In the lab, LaGaO3 (Pnma) shows a band gap of 4.4 eV.
Task: estimate the HSE06+D3 result for orthorhombic LaGaO3 [Pnma].
Answer: theoretical lowest direct bandgap 5.84 eV

Q: What does LC-ωPBE give for Pb3Bi(PO4)3 [Cc, no. 9] (using the r²SCAN-relaxed structure)?
A: The theoretical lowest direct bandgap is 10.26 eV.